When TiAg$_{3}$ in #59 is calculated with GGA-PBEsol, the volume is 16.4 Å³ per atom. We ran r²SCAN on Y$_{3}$ZrIr$_{2}$Rh$_{2}$ in #123 (4 + 4 superlattice) and found that its volume is 19.5 Å³ per atom. We ran r²SCAN on V3Mo3Sn2 in R-3 (2 + 2 superlattice) and found that its volume is 15.7 Å³ per atom. We ran WC on alpha-MnSe in #225 (remark: not the ground state) and found that its volume is 18.1 Å³ per atom. Measurements on it find a volume of 20.66 Å³/atom (diffraction). We ran revTPSS on YS$_{2}$ in #71 and found that its volume is 22.5 Å³ per atom. We ran GGA-PBEsol on Co$_{4}$Ag$_{2}$AlSn in #123 (2 + 2 superlattice) and found that its volume is 13.2 Å³ per atom. We ran HSE on AgAuCu$_{2}$Co$_{2}$Sn$_{2}$ in #47 (2 + 2 superlattice) (remark: doubtful: the cell isn't fully relaxed) and found that its volume is 16.1 Å³ per atom. When Ba₂HFI₂ in P4̄m2, tetragonal ((1+1) SL) is calculated with PET-MAD-S 1.6 (machine-learned potential), the volume is 29.0 Å³ per atom. We ran GGA-PBEsol on ScTiGa in P4/nmm and found that its volume is 18.5 Å³ per atom. When Sr2HgSn in P4/mmm is calculated with PET-MAD-S 1.6 (machine-learned potential), the volume is 31.8 Å³ per atom. We ran r²SCAN on YLuGe$_{2}$ in #51 (1 + 1 superlattice) and found that its volume is 21.9 Å³ per atom. We ran r²SCAN on NiTi martensite (remark: doubtful) and found that its volume is 13.5 Å³ per atom. Experiment gives it a volume of 13.69 Å³/atom (diffraction). When NaLiTi$_{2}$S$_{4}$ in #11 (2 + 2 superlattice) is calculated with GGA-PBEsol, the volume is 16.5 Å³ per atom. When Cu$_{6}$TiIn in #11 (2 + 2 superlattice) is calculated with r²SCAN, the volume is 13.2 Å³ per atom. We ran PET-MAD-S 1.6 (machine-learned potential) on IrIn$_{2}$Sn$_{2}$ in #125 (2 + 2 superlattice) and found that its volume is 23.7 Å³ per atom. When MnFe in Pm-3m is calculated with PET-OMat-S (machine-learned potential), the volume is 11.1 Å³ per atom.